DFT results

Task: estimate the GGA-PBE result for Ge₇C in No. 215 ((001) plane strained biaxially by +3%, remaining dimensions unchanged).
Answer: density of states within about 0.2 eV of the Fermi energy 0.118 states/eV per atom

Task: estimate the GGA-PBE result for Sc₂InAlN₄ in No. 166 ((0001) plane strained biaxially by +2.4%, remaining dimensions unchanged).
Answer: hole effective mass (harmonic mean over directions) 0.651 m0

When SiO2 (P42/mnm) is measured, the volume is 7.77 Å³/atom (diffraction).
Q: What does GGA-PBEsol give for stishovite (SiO₂) in No. 136?
A: The cell volume per atom is 8 A^3/atom.

Task: estimate the PBE0@PBE result for MoSeTe in P-6m2 (+1% biaxial strain in the (0001) plane).
Answer: calculated lowest direct band-gap energy E_dir 1.785 eV

Q: What does GGA-PBEsol give for BaC₂ in No. 139 (in the unit cell of SrC₂)?
A: The static relative permittivity is 10.

Q: What does GGA-PBE give for cubic CsPbCl₃?
A: The me* is 0.28 m0.

Q: What does B3LYP give for AgInBr₂ in No. 164 (under biaxial strain of +4.5% in the (0001) plane)?
A: The calculated lowest direct band-gap energy E_dir is 2.743 eV.

Q: What does PET-MAD-S 1.6 (machine-learned potential) give for SnGe₂Si in No. 8 (Cm-ordered, unlike-pair fraction 50%)?
A: The E_form is 0.1 eV/atom.

Task: estimate the GFN1-xTB (tight binding) result for WMo₃S₈ in No. 25 (remark: doubtful: it relaxed to a cell whose proportions differ from the given one's by over 8%).
Answer: cell volume per atom 18 A^3/atom

Task: estimate the GGA-PBE result for GeSiO₄ in No. 187.
Answer: me* 0.52 m0

Q: What does GGA-PBE give for In₂Ga₂AlSb₅ in No. 160 (under biaxial strain of +1.5% in the (0001) plane)?
A: The strain energy per atom is 3.960 meV per atom and the half-trace of the in-plane stress tensor (compression negative) is 1.260 GPa.

Q: What does GGA-PBE give for B-Nb₂O₅ in No. 15 (under uniaxial strain of -1.6% in the [010] direction)?
A: The hole effective mass (harmonic mean over directions) is 3.178 m0.

Task: estimate the GGA-PBE result for Co₂CSe in No. 31.
Answer: lattice parameter a 2.782 angstrom, b 6.484 angstrom, lattice parameter c 5.338 angstrom, D_calc 7.204 g/cc and ⟨dNN⟩ 2.002 angstrom

In the lab, BN (F-43m) shows a highest zone-centre phonon of 1056 cm⁻¹ (zinc blende (cubic), Raman scattering).
Q: What does r²SCAN give for cubic BN (remark: without LO-TO splitting)?
A: The highest phonon wavenumber at q = 0 (without LO–TO splitting) is 1043 cm-1.

Experimentally, ZrO2 (P42/nmc) has a highest zone-centre phonon of 648 cm⁻¹ (tetragonal, powder, Raman spectroscopy).
Q: What does r²SCAN give for t-ZrO₂ (remark: without LO-TO splitting)?
A: The highest phonon wavenumber at q = 0 (without LO–TO splitting) is 650 cm-1.

Q: What does GGA-PBEsol give for InGa₄P₃As₂ in No. 160 (under biaxial strain of -1% in the (101̄0) plane)?
A: The lattice parameter c is 48.21 angstrom, the D_calc is 4.840 g/cc, the ⟨dNN⟩ is 2.375 angstrom, the shortest P–X distance (X in the first shell) is 2.328 angstrom, the maximum distance from P to its first-shell neighbors is 2.477 angstrom and the ε⊥ (normal to the (101̄0) plane) is 0.647 %.

Q: What does MACE-MPA-0 (machine-learned potential) give for SnSi₁₁ in No. 8 (remark: without LO-TO splitting)?
A: The highest phonon wavenumber at q = 0 (without LO–TO splitting) is 428 cm-1.

Q: What does GGA-PBE give for WMo₃N₄ in No. 187 (under biaxial strain of +3% in the (0001) plane)?
A: The lattice parameter a is 2.947 angstrom, the lattice parameter c is 11.27 angstrom, the D_calc is 10.34 g/cc, the ⟨dNN⟩ is 2.182 angstrom, the shortest N–X distance (X in the first shell) is 2.159 angstrom and the maximum distance from N to its first-shell neighbors is 2.280 angstrom.

Q: What does BLYP give for RuCoNiSi₆ in No. 156 (P = 1.5 GPa)?
A: The density of states within about 0.2 eV of the Fermi energy is 0.354 states/eV per atom.

Q: What does HSE03 give for Mg₇ZnO₈ in No. 65?
A: The calculated lowest direct band-gap energy E_dir is 5.530 eV.

Q: What does GGA-PBEsol give for NbMoO5 in Amm2 (+1.2% biaxial strain in the (001) plane)?
A: The lattice parameter a is 3.840 angstrom, the b is 3.877 angstrom, the lattice parameter c is 12.74 angstrom, the D_calc is 4.708 g/cc, the ⟨dNN⟩ is 1.912 angstrom and the shortest Nb–X distance (X in the first shell) is 1.830 angstrom.

Experiment gives CuSe2O5 (monoclinic C2/c) a = 12.272, b = 4.856, c = 7.975 Å (powder X-ray diffraction, on the paper's own axes).
Task: estimate the r2SCAN+D3(BJ) result for CuSe₂O₅ in No. 15 (under biaxial strain of +1.5% in the (010) plane) (remark: not the ground state).
Answer: lattice parameter a 12.44 angstrom, b 4.848 angstrom, lattice parameter c 7.911 angstrom, D_calc 4.540 g/cc, ⟨dNN⟩ 1.732 angstrom and shortest Se–X distance (X in the first shell) 1.675 angstrom

Q: What does GGA-PBE give for alpha-CuAlCl₄?
A: The lowest zone-center optical phonon frequency (negative if imaginary) is 49.63 cm-1.

Q: What does GGA-PBE give for PdNi3 in Cmmm (-0.5% uniaxial strain along [001])?
A: The cell volume per atom is 12 A^3/atom.

Experimentally, HgGa2S4 (I-4) has a density of 5 g/cm³ (defect chalcopyrite) and a = 5.507, c = 10.23 Å (tetragonal).
Q: What does GGA-PBE give for defect chalcopyrite HgGa₂S₄?
A: The D_calc is 4.641 g/cc, the ⟨dNN⟩ is 2.366 angstrom, the lattice parameter a is 5.662 angstrom, the lattice parameter c is 10.46 angstrom and the average distance from the Hg site to its 4 nearest neighbors is 2.591 angstrom.

Q: What does PET-OMat-S (machine-learned potential) give for RuCo2NiSi8 in Cmmm (+1% biaxial strain in the (001) plane)?
A: The cell volume per atom is 14 A^3/atom.

Q: What does vdW-DF-cx give for Cd2I3Cl in R-3m (+1.6% biaxial strain in the (0001) plane, other dimensions held)?
A: The calculated E_gap is 2.0 eV.

Task: estimate the DFT-LDA result for Ti₃InN₄ in No. 221.
Answer: density of states within about 0.2 eV of the Fermi energy 0.486 states/eV per atom

Q: What does HSE06@PBE give for CaGaGeH in No. 156 ((0001) plane strained biaxially by +2%, remaining dimensions unchanged)?
A: The calculated E_gap is 0.8 eV.

Task: estimate the GFN1-xTB (tight binding) result for SnSi₂ in No. 156 (under biaxial strain of -3.6% in the (0001) plane).
Answer: strain energy per atom 16.48 meV per atom and half-trace of the in-plane stress tensor (compression negative) -2.365 GPa

Q: What does PET-OMAD-S (machine-learned potential) give for TaNb₅N₆ in No. 187?
A: The E_form is -1.4 eV/atom.

Task: estimate the Stillinger-Weber (force field) result for Cd2ZnS3 in P3m1.
Answer: elastic stiffness coefficient c44 34.89 GPa, VRH Poisson's ratio 0.269, longitudinal sound velocity vl (polycrystalline) 5.226 km/s, vt (polycrystal) 2.937 km/s and Debye temperature (elastic) 342.1 K